First-principles data

At the r2SCAN+rVV10 level, Cu3PaTe4 [P-43m, #215] shows a compression modulus of 32 GPa.
At the r2SCAN+rVV10 level, TlBi4S7 [P-3m1, #164] shows a compression modulus of 37 GPa.
According to r2SCAN+U, Li2Mg3HfW2O12 [R3] has a calculated minimum direct band gap of 4.04 eV.
At the DFT (r2SCAN) level, langasite-type La3Ga5GeO14 shows a volume per atom of 13 Å^3/atom.
According to r2SCAN+U, spinel MnIn2O4 has a calculated minimum direct band gap of 1.51 eV.
According to DFT (r2SCAN), the (100) surface of ordered TaGa2.5Al0.5 [P21, #4] (remark: on (100), next to Ta) has a r2SCAN CH4(g) dissociative chemisorption barrier of 0.70 eV, a dissociation barrier of adsorbed CH4 (r2SCAN) of 0.82 eV and a r2SCAN saddle-point energy for CH4 dissociation of 0.70 eV.
At the DFT (r2SCAN) level, CoNi8Cu6 [P-3m1, #164] shows a ΔEf of 0.0 eV/atom.
According to DFT (r2SCAN), Li4Mg2SiTe2 [P-3m1] has a ΔEf of -0.8 eV/atom.
According to r2SCAN+rVV10, CaSiTeO6 [P312, #149] has a net spin moment of 0.0 Bohr magnetons per atom.
At the DFT (r2SCAN) level, the (10-11) surface of Sc2ZrRe5 [R-3m, #166] shows a WF of 3.8 eV.
At the DFT (r2SCAN) level, K2BiNbO6 [R3] shows a compression modulus of 70 GPa.
According to DFT (r2SCAN), Hf2Ta4W2N9 [Amm2, #38] has a ΔEf of -1.2 eV/atom.
At the r2SCAN+rVV10 level, Al2Te2Se [Cc, #9] shows a compression modulus of 30 GPa.
According to DFT (r2SCAN), the (0001) surface of Tl2Hf4N3 [P-3m1] has a surface energy per unit area of 0.5 J/m2.
According to r2SCAN+rVV10, Cs2Co3Ga13 [Pmma, #51] has a mass density of 6.48 g/cm³, an E_compound − E_competing phases of 62 meV per atom, an E_coh of 3.27 eV/atom and a density of states at the Fermi energy of 0.26 per eV per atom.
According to HSE06 with spin-orbit coupling where it matters, averaged at 300 K, over all directions, MgAl2As2Te [Cmc21, #36] (carriers: holes) has a direction-averaged hole mass from HSE06 of 0.59 m₀.
At the DFT (r2SCAN) level, Pb2TiGeO6 [Fm-3m] shows a compression modulus of 196 GPa.
According to DFT (r2SCAN), TaMo3Au2 [P21/m, #11] has a ΔEf of 0.0 eV/atom.
In experiments on Cr3B4 (Immm), the work function is 3.14 eV (298 K). At the DFT (r2SCAN) level, the (121) surface of Cr3B4 [Immm] shows a WF of 5.0 eV.
At the DFT (r2SCAN) level, Y4Ir2N [Fd-3m, #227] shows a volume per atom of 20 Å^3/atom.
According to DFT (r2SCAN), AcTaO4 [P21/c, #14] has a ΔEf of -3.4 eV/atom.
At the DFT (r2SCAN) level, Hf2GaC [Cmcm] shows a mass density of 11.60 g/cm³, an E_coh of 6.58 eV/atom and a density of states at the Fermi energy of 0.277 per eV per atom.
At the DFT (r2SCAN) level, the (10-12) surface of Hf2NbC3 [P-3m1, #164] shows a surface energy per unit area of 1.7 J/m2.
According to r2SCAN+U, CrTiO3 [P-1] has a shear modulus G of 93 GPa and a tensile modulus of 245 GPa.
According to DFT (r2SCAN), Na5TlCo2Hf2V6O24 [C2, #5] has an OH* binding free energy ΔG_OH of -1.32 eV, a reaction Gibbs energy ΔG of the OH-to-O step of 0.90 eV and an absolute deviation of ΔG_O − ΔG_OH from 1.6 eV of 0.70 eV.
At the DFT (r2SCAN) level, NaHoSn2Se4 [Pbam, #55] shows a volume per atom of 27 Å^3/atom.
At the r2SCANh level, Pt31GeS32 [Imm2, #44] shows a ΔEf of -0.6 eV/atom.
In experiments on CuGeO3 (Pmma), the density is 5.11 g/cm³. At the r2SCAN+U level, orthorhombic CuGeO3 [Pmma] shows a mass density of 5.07 g/cm³ and an E_compound − E_competing phases of 19 meV per atom.
According to DFT (r2SCAN), Ca7Nb2O12 [P2/c] has a mass density of 3.86 g/cm³ and an E_coh of 6.12 eV/atom.
When CuInSeS (I-42d) is measured, the band gap is 1.25 eV (powder, diffuse reflectance). At the hybrid DFT (HSE06) level, CuInSeS [I212121] shows a calculated band-gap energy of 1.1 eV.
According to r2SCAN+rVV10, the (0001) surface of Mg4As2O [R-3, #148] has a surface energy per unit area of 0.6 J/m2.
At the r2SCAN+D4 level, SbSeCl [P3m1, #156] shows a compression modulus of 23 GPa.